DFT results

Q: What does HSE give for AgCs3MoO8W in P3m1, trigonal (at the lattice parameters of Cs3NaMoWO8)?
A: The calculated direct band gap is 5.524 eV.

Q: What does GGA-PBEsol give for C4CaY in Cmmm, orthorhombic (ε_[001] = +1%, uniaxial)?
A: The average DOS within approximately ±0.2 eV of the Fermi level is 0.151 states/eV per atom, the energy difference ΔE with respect to the unstrained lattice is 0.743 meV per atom and the σ_uniaxial (tensile > 0) is 1.629 GPa.

Q: What does r²SCAN give for inverse spinel magnesium orthostannate in Imma, orthorhombic?
A: The static dielectric constant is 8.
Experimentally, Mg2SnO4 (alloy, Fd-3m) has a static permittivity of 7.6 (microwave cavity).

Task: estimate the r2SCAN+rVV10 result for Sc2FeRuIn2 in Amm2 (+3.6% uniaxial strain along [100]).
Answer: cell volume per atom 18 Å3/atom

Q: What does GGA-PBEsol give for IrRuSe6Sr in P312, trigonal?
A: The cell volume per atom is 23 Å3/atom.

Task: estimate the PET-OMat-S (machine-learned potential) result for MgCd3S2Se2 in R3m (-1% biaxial strain in the (0001) plane).
Answer: cell volume per atom 21 Å3/atom

Task: estimate the HSE result for MgPb4Te2S2Se in C2/m (remark: doubtful: the cell and its end members may not have kept one structure).
Answer: mixing energy relative to MgPb4S4Se and MgPb4Te4Se in the C2/m structure 36.06 meV per atom

Task: estimate the HSE result for CaIn2S3O in Cm.
Answer: calculated direct band gap 2.560 eV